First-principles data

Calculations on cassiterite (O2Sn) with CHGNet 0.3.0 (machine-learned potential) yield a volume of 12.6 Å³/atom. Measurements on O2Sn (P42/mnm) find a volume of 11.91 Å³/atom (diffraction). Calculations on HfSe10Ti4 [#164] ((0001) plane strained biaxially by -3.6%, remaining dimensions unchanged) with LDA yield a density of states within about 0.4 eV of the Fermi level of 0.333 states/eV per atom.